Simulation summary

| formula | space group | case | method | result | observed |
|---|---|---|---|---|---|
| BaCaAgBi | F-43m | - | evGW0@r2SCAN | calculated direct band gap 0.668 eV | - |
| lithium thiogallate (LiGaS₂) | P4̄m2 | - | B3LYP | calculated direct band gap 3.734 eV | LiGaS2 (orthorhombic Pna21): band gap 4.15 eV (single crystal, optical absorption) |
| potassium sodium barium bromide KNaBa₂Br₆ | R3 | (0001) biaxial strain, ε = +1.5% | r²SCAN | calculated direct band gap 5.055 eV | - |
| sodium scandium oxide NaScO₂ | I4₁/amd | - | HSE | calculated direct band gap 5.294 eV | - |
| strontium palladium oxide Sr₂PdO₄ | Cmmm | - | GGA-PBEsol | calculated direct band gap 0.856 eV | - |
| SrCaCdAsSb | Cmc2₁ | ε = +2% along [100], all other strain components zero | HSE | calculated direct band gap 1.183 eV; energy relative to the unstrained structure 3.384 meV per atom; uniaxial tensile stress (negative in compression) 1.793 GPa | - |
| silicon ditelluride (SiTe₂) | I4̄2d | - | GLLB-SC | calculated direct band gap 2.471 eV | - |
| B3P2Sb | P3m1 | - | MGGAC | calculated direct band gap 1.755 eV | - |